Calculated properties

When Ag2Ta2Se5S (Cm) is calculated with DFT (PBEsol), the computed VBM–CBM gap is 0.0 eV.

We ran r2SCAN meta-GGA on CuTlTe2 (P-4m2) and found that its volumetric mass density is 6.887 g/cm3, its mean nearest-neighbour (NN) spacing is 2.667 angstrom, its lattice constant a is 4.475 angstrom, its c-axis length is 6.299 angstrom and its average distance from the Te site to its 4 nearest neighbors is 2.745 angstrom.

We ran DFT (PBEsol) on famatinite-type Cu3AsSe4 and found that its DOS near EF (about ±0.2 eV) is 0.333 states/eV per atom.

We ran DFT (PBEsol) on La2FeO4 (I4/mmm) and found that its magnetic moment per atom is 0.4 μB/atom.

When stannite CZGSe (under biaxial strain of +2.25% in the (110) plane) is calculated with DFT (PBEsol), the average volume per atom is 22 A^3/atom. In experiments on unstrained Cu2ZnGeSe4 (I-42m), the volume is 21.73 Å³/atom (diffraction).

When monoclinic digallium triselenide (-1% [001] uniaxial strain) is calculated with r2SCAN meta-GGA, the lattice constant a is 6.706 angstrom, the unit-cell edge length b is 11.85 angstrom, the c-axis length is 6.623 angstrom, the volumetric mass density is 4.995 g/cm3, the mean nearest-neighbour (NN) spacing is 2.383 angstrom and the min. Se–1NN distance is 2.337 angstrom. Experiment gives Ga2Se3 (Cc) a = 6.661, b = 11.652, c = 6.649 Å (X-ray powder diffraction, on the paper's own axes).

We ran r2SCAN meta-GGA on KMg2F5 (Immm) and found that its computed Eg^dir is 7.466 eV.

We ran DFT-LDA on ReCoIn (I4mm) and found that its polycrystalline shear wave velocity is 2.268 km s⁻¹ and its Debye temperature derived from elastic moduli is 312.7 K.

When HfNiGa (P-62m) (+3% uniaxial strain along [0001], other dimensions held) is calculated with SCAN, the DOS near EF (about ±0.2 eV) is 0.366 states/eV per atom.

We ran DFT (PBEsol) on CaZnO2 (Pmmn) (under biaxial strain of +1.2% in the (001) plane) (remark: doubtful) and found that its directional harmonic mean hole mass ⟨1/mh*⟩⁻¹ is 0.848 m₀.

When Cs2Pt4SeS5 (Cm) is calculated with HSE06 hybrid DFT, the computed VBM–CBM gap is 2.1 eV.

We ran RPA@r2SCAN on CoAsO4 (Pnc2) and found that its enthalpy of formation is -1.3 eV/atom.

We ran HSE12 on Li7Cu (Fmmm) and found that its DOS near EF (about ±0.2 eV) is 0.353 states/eV per atom.

When As2OS2 (C2/m) is calculated with MACE-MPA-0+D3(BJ) (machine-learned potential), the average volume per atom is 19 A^3/atom.

We ran HSE06+D3(BJ) on Hf3Ti2S5Se5 (Cm) (under biaxial strain of -1% in the (010) plane) and found that its computed VBM–CBM gap is 0.7 eV.

We ran r2SCAN+D4 on lutetium trifluoride (LuF3) (Pm-3m) (+1.2% [001] uniaxial strain) and found that its average volume per atom is 20 A^3/atom.

We ran r2SCAN+rVV10 on W2ReTe4Se2 (P3m1) and found that its average volume per atom is 25 A^3/atom.

When ordered InP0.5Sb0.5 (P-4m2) (at 1.5 GPa) is calculated with r2SCAN+SOC, the mean Fermi velocity ⟨vF⟩ is 10.28 10⁵ m/s.

When MgIn2HfO6 (R-3) (-1.5% uniaxial strain along [1-100]) is calculated with DFT (PBEsol), the average volume per atom is 12 A^3/atom.

When C5FeO5 (C2/c) (+2% biaxial strain in (001), no Poisson relaxation) is calculated with r2SCAN+rVV10, the strain energy is 0.834 meV/atom and the average in-plane normal stress (+ tensile, − compressive) is 0.408 GPa.

When Ag2Te2O7 (Imma) (under biaxial strain of +0.75% in the (001) plane) is calculated with MACE-MPA-0 (machine-learned potential), the average volume per atom is 14 A^3/atom.

When C2N2S2Se (Pnma) (at 1 GPa) is calculated with PBEsol+D3(BJ), the computed Eg^dir is 2.158 eV.

We ran DFT (PBEsol) on Ta4Ni3 (P6/mmm) (remark: without LO-TO splitting) and found that its ω_max(Γ) is 333 cm^-1.

When BaCdO2 (P4/nmm) is calculated with DFT (PBEsol) (remark: doubtful), the directional harmonic mean hole mass ⟨1/mh*⟩⁻¹ is 1.042 m₀.

When cadmium selenide (CdSe) (R3m) is calculated with DFT (PBEsol), the average volume per atom is 28 A^3/atom. As measured, CdSe (P63mc) has a volume of 28.05 Å³/atom (diffraction).

We ran DFT (PBEsol) on LaSnO (P4/nmm) and found that its DOS near EF (about ±0.2 eV) is 0.234 states/eV per atom.

When rock-salt strontia (Fm-3m) (under biaxial strain of +3% in the (110) plane) is calculated with DFT (PBEsol), the average volume per atom is 17 A^3/atom. Measurements on unstrained SrO (Fm-3m) find a volume of 17.18 Å³/atom (diffraction).

When ordered Ge1.5Si1.5C (Pm) (under biaxial strain of +0.5% in the (001) plane) is calculated with DFT (PBEsol), the average volume per atom is 16 A^3/atom.

We ran PET-OMAD-S (machine-learned potential) on TlZnSbBr6 (P312) and found that its bulk modulus B0 is 17 GPa.

When MgCePd2P2 (P-3m1) is calculated with HSE06 hybrid DFT, the computed VBM–CBM gap is 0.5 eV.

When YSc3In2N6 (Amm2) is calculated with DFT (PBEsol) (remark: doubtful: two programs disagree under PBEsol), the directional harmonic mean hole mass ⟨1/mh*⟩⁻¹ is 0.753 m₀.

We ran PET-OMAD-S (machine-learned potential) on ZrSi5N8 (I-4) (remark: doubtful: the cell is unstable against strain in DFT) and found that its c11 is 219.0 GPa, its c12 is 307.0 GPa, its c13 is 181.1 GPa, its c33 is 258.6 GPa and its c44 is 110.1 GPa.